Computed values

PBEsol predicts that Hg₃SSeTe in Imm2, orthorhombic (remark: without LO-TO splitting) has a highest zone-center phonon frequency of 219 cm-1.

r2SCAN gives ordered In$_{0.25}$Ga$_{0.25}$Al$_{0.5}$Sb in Amm2, no. 38 a formation energy of -0.24 eV/atom.

HSE06 gives Hf$_2$Ta$_3$N$_4$ in P$\bar{3}$m1, no. 164 a density of states within about 0.2 eV of the Fermi level of 0.261 states/eV per atom.

r2SCAN gives ordered In$_{0.5}$Al$_{0.5}$Te in I4/mcm, no. 140 a calculated band gap of 0.00 eV.

Measurements on BaSiN2 (Cmce) find a volume of 15.09 Å³/atom (150 K, diffraction). r2SCAN predicts that BaSiN$_2$ in I$\bar{4}$2d, no. 122 has a volume of 14.4 Å³/atom.

SevenNet-0 (machine-learned potential) gives CuHg$_2$InSe$_4$ in I$\bar{4}$, no. 82 (-0.5% biaxial strain in the (001) plane) a volume of 28.0 Å³/atom.

PET-OMat-S (machine-learned potential) gives ScTiNbAu in P4mm a bulk modulus of 108 GPa.

HISS gives Mn2VO4 in C2/m (remark: not the ground state) a largest spin moment on one atom of 4.238 μB.